Computed values

formula, space group, system, method, remark, result, experiment
CdHf2N3, Pnma, -, r²SCAN, -, calculated band gap 0.00 eV, -
TiSn7O16, Immm, -, "the study of doping limits (r2SCAN, against HSE06's band edges)", -, p-type doping limit above the valence-band top 0.81 eV; n-type doping limit below the conduction-band bottom -1.43 eV, -
In31TiTe16S32, P1, -, r2SCAN+rVV10, -, largest atomic moment 0.74 μB; magnetisation 0.00 T; lead of parallel spins over the best other order -8 meV per magnetic atom, -
BaTi4O6, P4/mmm, (210) surface, r²SCAN, -, surface energy 1.30 J/m2, -
Sr2CeTi2O7, I4/mmm, -, r2SCAN+rVV10, the magnetic order is undecided, magnetic moment 0.03 μB/atom, -
Tm2MgTiO6, P2_1/c, -, HSE06, 4f levels left out, calculated least direct gap 5.15 eV, -
Cu2InGaSe4, I-4, -, r²SCAN, -, magnetic moment 0.00 μB/atom, -
LaYSc2Te6, P2_1/m, -, r2SCAN+rVV10, -, formation energy -1.61 eV/atom, -
Ti5Si4, Pnma, -, PBEsol, -, density 4.39 g/cm³; energy above competing phases -17 meV/atom; states at Fermi level 0.54 per eV per atom, "Ti5Si4 (tetragonal, P41212): density = 4.25 g/cm³"
BaAu2Zn3, C2/m, point defect B_i, r²SCAN, -, binding energy of one added B atom -1.57 eV; volume that one added B atom takes up 17.5 Å³; change of the cell's net moment with one B atom added 0.00 μB, -
Ti2V2Co, I4/mmm, -, r2SCAN+rVV10, -, volume 13.8 Å³/atom, -
HfZrP, Pnma, -, r²SCAN, -, shear modulus 76 GPa; Young's modulus 192 GPa, -
PbSi4Te4Se, R3m, -, HSE06, -, calculated band gap 0.28 eV, -
HfNb3C4, Pm-3m, "point defect v_C (q = 0), C-rich", r²SCAN, -, formation energy -0.04 eV, -
UNiSb2, P4/nmm, -, r2SCAN+rVV10, -, formation energy -0.52 eV/atom, -
calcium tetraboride (CaB4), P4/mbm, (001)-oriented surface, r2SCAN+rVV10, -, work function 2.98 eV, -
Sr7Bi16TiO48, C2/m, -, HSE06, -, calculated band gap 0.00 eV, -
Sr2Te (0001) surface, R-3m, -, r2SCAN+rVV10, -, work function 3.47 eV, -
Ag2HgGeSe4, I-42m, -, r²SCAN, -, shear modulus 13 GPa; Young's modulus 36 GPa, -
Ag8Ga7MoO16, R-3m, -, HSE06, -, formation energy -1.25 eV/atom, -
CdZnTe2, P-4m2, -, HSE06, -, calculated least direct gap 1.82 eV, -
zinc-blende BeSe, F-43m, -, r²SCAN, -, surface energy of the lowest termination of (001) 0.941 J/m², -
Ti3SnO7, P2_1, -, r²SCAN, -, depth of the self-trapped hole's level 1.41 eV; hole self-trapping energy 0.61 eV, -
LuNiGe2, Immm, -, r²SCAN, -, volume 16.9 Å³/atom, "volume = 16.95 Å³/atom (293 K, diffraction)"
Ca4MgN, C2/m, -, optB86b-vdW, -, magnetic moment 0.00 μB/atom, -
Ga2Si2O7, C2/c, element: Si, "r2SCAN, with a core hole", -, mean Si 2p3/2 binding energy with a core hole 99.60 eV; range of the Si 2p3/2 binding energies over the sites 0.00 eV, -
bismuth magnesium titanate (Bi2MgTiO6), R3, -, r2SCAN+rVV10, -, bulk modulus 109 GPa, -
BaCoN, Pnma, -, r²SCAN, -, magnetic moment 0.00 μB/atom, -
Ti2Mo4Si5, Ibam, -, r²SCAN, -, volume 14.4 Å³/atom, -
Dy2InSe, P63/mmc, -, r²SCAN, -, formation energy -1.26 eV/atom, -
K6Si2O7, P2_1/c, "point defect v_Si (q = 0), Si-rich", r²SCAN, -, formation energy 12.07 eV, -
TiNbB4, P6/mmm, -, "RPA on RPBE's orbitals, for r2SCAN+rVV10's lowest face", -, surface energy by the RPA 2.82 J/m², -